Calculated properties

DFT-r2SCAN gives HfZr2Ga [P4/mmm] a magnetic moment of 0.00 μB per atom.

DFT-r2SCAN gives defect stannite Ga2HgS4 a bulk modulus of 45 GPa. In the lab, Ga2HgS4 (defect chalcopyrite, I-4) shows a bulk modulus of 48.1 GPa (powder, high-pressure experiment).